Computed values

crystal, space group, theory, result, observed
β-In2S3, -, r2SCANh, computed band gap with spin-orbit coupling 2.01 eV; density 4.53 g/cm³; energy above competing phases -43 meV/atom, "band gap = 2.12 eV (powder, optical characterisation), density = 4.63 g/cm³ (β, 300 K)"
AgHg6InSi4O4F24, P1, HSE06, computed band gap with spin-orbit coupling 1.81 eV, -
La12Cu5AlSi3S28, P1, HSE06, computed band gap with spin-orbit coupling 2.77 eV, -
TlSr4Hf12TaO32, P-1, HSE06, computed band gap with spin-orbit coupling 5.20 eV; density 8.95 g/cm³; energy above competing phases 21 meV/atom, -